Computed values

compound, symmetry, system, experiment, theory, remark, cell volume per atom [Å³/atom]
MnZnTe2, P-3m1, -, -, DFT-PBE, not the ground state, 24
MgCu2-type ZrW2, -, "biaxial ε∥ = +2.25%, (001) plane", unstrained ZrW2 (Fd-3m): volume = 18.40 Å³/atom (diffraction), EAM (force field), -, 19
Li2SrGeS4, I-42m, -, "volume = 20.73 Å³/atom (293 K, diffraction)", DFT (LDA), -, 20
TiNbRu4IrAl3, Amm2, -1.5% biaxial strain in the (100) plane, -, PET-OMAD-S (machine-learned potential), -, 14
rhombohedral TiSiC2, R3m, uniaxial strain ∥ [0001]: +1.6%, -, PET-OMAD-S (machine-learned potential), -, 12
CdZn3S2Te2, Cmm2, +0.5% uniaxial strain along [001], -, Stillinger-Weber (force field), -, 25
monoclinic InGaO3, Cm, uniaxial strain ∥ [010]: -1%, unstrained InGaO3 (P63/mmc): volume = 11.42 Å³/atom (diffraction), DFT-PBE, -, 13
orthorhombic MoRe, Cmm2, -, -, DFT-PBE, -, 15
cubic LiTe2O6, Fd-3m, -, -, DFT (r2SCAN), -, 15
monoclinic Y2HfGeO7, Cm, 10 GPa, -, DFT (r2SCAN), -, 12
NiAs-type NbS, -, -, volume = 15.42 Å³/atom (diffraction), PET-OMAD-S (machine-learned potential), doubtful: it relaxed to a cell whose proportions differ from the given one's by over 8%, 15
Nb5Ge3, I4/mcm, -2% biaxial strain in the (001) plane, -, MACE-MPA-0 (machine-learned potential), -, 17
orthorhombic Pb3HfNb2O9, Cmmm, -, -, DFT (r2SCAN), -, 14
monoclinic Mo2SbS2, P21/m, uniaxial strain ∥ [001]: -2%, unstrained Mo2SbS2 (P21/m): volume = 18.68 Å³/atom (diffraction), PET-OMAD-S (machine-learned potential), -, 18
B5N4P, R3m, -4.5% biaxial strain in the (0001) plane, -, PET-MAD-S 1.6 (machine-learned potential), -, 6
hexagonal BaTiO3, P63/mmc, -, "volume = 13.21 Å³/atom (296 K, diffraction)", DFT-PBE, -, 13
tetragonal Sr3HfZrO7, I4mm, -, -, CHGNet 0.3.0 (machine-learned potential), -, 15
rhombohedral AgTaS3, R3c, -, AgTaS3 (Cmc21): volume = 18.39 Å³/atom (diffraction), DFT (r2SCAN), -, 20
orthorhombic FeSO4, Cmcm, -, "FeSO4 (Pnma): volume = 11.81 Å³/atom (293 K, diffraction)", PET-OMat-S (machine-learned potential), doubtful: it relaxed to a cell whose proportions differ from the given one's by over 8%, 12
Y6NiI10, P-1, -, "volume = 36.06 Å³/atom (293 K, diffraction)", PET-OMat-S (machine-learned potential), -, 38
tetragonal La2CoAlO6, P4/mmm, 4 GPa, -, MACE-MPA-0 (machine-learned potential), -, 11
orthorhombic BaPbNiO3, Imm2, 2.5 GPa, -, DFT-PBEsol, -, 15
rhombohedral NbSbBr, R3m, -, -, PBE+D3(BJ), -, 24
CdHgZn2Se4, P3m1, P3m1 order with 40% unlike pairs, -, Stillinger-Weber (force field), -, 25